With r²SCAN+D3(BJ), we obtain for C₆NH₆Br₃ in P2₁/m (-2% biaxial strain in the (001) plane) a calculated band gap of 3.73 eV.

With HSE06, we obtain for La2Pd2AlInGa4 in Pmm2 a calculated band gap of 0.00 eV.

With rMS-RPBEl, we obtain for TeO₂ in C2/c a calculated band gap of 2.75 eV. In the lab, TeO2 (P41212) shows an optical gap of 3.5 eV.

Calculations on HgCdSeTe in P-4m2 with LAK yield a calculated band gap of 0.27 eV.

Calculations on Hf2NbAl in Cmcm (-1% uniaxial strain along [001]) with PBEsol yield a calculated band gap of 0.00 eV.

With HSE12s, we obtain for Ta2Sn2S7Se in P3m1 (at 0.5 GPa) a calculated band gap of 0.00 eV.

With LDA, we obtain for C₆H₆N₂O₄S in Cc a calculated band gap of 2.68 eV.

Calculations on TiAg2Al in P4/mmm (on the lattice of TiCu2Al) with LDA yield a calculated band gap of 0.00 eV.

With LDA, we obtain for SrRu₂Pb₂ in I4/mmm (on the lattice of SrRu2Ge2) a calculated band gap of 0.00 eV.

With PBEsol+DMFT, we obtain for MnPt₂Al in Cmmm (+3% biaxial strain in the (010) plane) (remark: not the ground state) a calculated band gap of 0.00 eV.

Calculations on NaScS₂ in R-3m (+1.5% uniaxial strain along [11-20]) with GW (G₀W₀@HSE06) yield a calculated band gap of 3.62 eV.

Calculations on Cu₂CdSnTe₄ in I-42m (+1.5% uniaxial strain along [100]) with PBEsol yield a calculated band gap of 0.00 eV.

Calculations on USnS in P4/nmm with HSE06 yield a calculated band gap of 0.00 eV.

With HSE06, we obtain for K2NiF4-type Sr₂SnO₄ in I4/mmm a calculated band gap of 4.53 eV. Experimentally, Sr2SnO4 (Cmce) has an optical gap of 4.6 eV (roughly, at an unstated temperature, by optical absorption).

With PBEsol, we obtain for Al₇Sb₅As₂ in R3m a calculated band gap of 0.47 eV.

With HISS, we obtain for Ag₂Zn₂AlGaSe₆ in P1 (-4.5% uniaxial strain along [010]) a calculated band gap of 1.72 eV.